Calculated properties

When the Pt-Cu-Al compound Pt2CuAl in P4/mmm (+3% uniaxial strain along [110]) is calculated with DFT (LDA), the lattice parameter a is 3.968 Å, the lattice constant c is 3.402 Å, the mass per unit volume is 14.90 g/cm^3, the nearest-neighbor distance averaged over all atoms is 2.614 Å, the min. Al–1NN distance is 2.614 Å and the first-shell Al bond distance (max.) is 2.848 Å. We ran CHGNet 0.3.0 (machine-learned potential) on wurtzite zinc monoxide in P63mc (+2.4% uniaxial strain along [0001], other dimensions held) and found that its softest optical mode frequency at q = 0 (negative if unstable) is 89.56 cm-1. We ran DFT-PBE on MoAg in Cmmm and found that its density of states within about 0.2 eV of the Fermi energy is 0.722 states/eV per atom and its mean Fermi speed is 5.431 10⁵ m/s. When SrPbZrTiO6 in I-4 is calculated with DFT (LDA), the mass per unit volume is 7.007 g/cm^3, the nearest-neighbor distance averaged over all atoms is 2.086 Å, the lattice parameter a is 5.585 Å, the lattice constant c is 8.052 Å and the average distance from the Zr site to its 6 nearest neighbors is 2.071 Å. We ran DFT-PBEsol on sodium ferrite in C2/m (+2% uniaxial strain along [001]) and found that its V/N is 10.5 Å³ per atom. Experiment gives unstrained NaFeO2 (Pna21) a volume of 13.60 Å³/atom (diffraction). We ran DFT-PBEsol on GaInAl2N4 (gallium indium aluminum nitride) in P4/mmm (at 4 GPa) (remark: doubtful) and found that its harmonic average of the effective mass of holes over crystal directions is 0.480 m0. When Ag5Pb2O6 (silver lead oxide) in P-31m (-3.6% uniaxial strain along [0001]) is calculated with vdW-DF-C09, the density of states within about 0.4 eV of the Fermi energy is 0.124 states/eV per atom, the strain energy per atom is 7.174 meV atom⁻¹ and the uniaxial stress (+ tensile, − compressive) is -3.976 GPa. When Sc4AlN5 in R-3m is calculated with PBE+D2, the calculated minimum direct band gap is 1.302 eV. We ran DFT-PBEsol on AgInFe2Te4 (silver indium iron telluride) in I-42m (+1.5% biaxial strain in the (001) plane) and found that its total magnetic moment per atom is 0.00 μ_B/atom. When Co5Pt3SiGe3 in P3m1 is calculated with DFT-PBEsol, the total magnetic moment per atom is 0.14 μ_B/atom. When the Mn-Co compound Mn3Co5 in Im-3m is calculated with PET-OMat-S (machine-learned potential), the formation energy is -0.01 eV per atom. We ran DFT-PBE on FeSi in Pm-3m (remark: doubtful: it includes the strain energy of another functional's geometry) and found that its E − E(P213) is 28.30 meV atom⁻¹.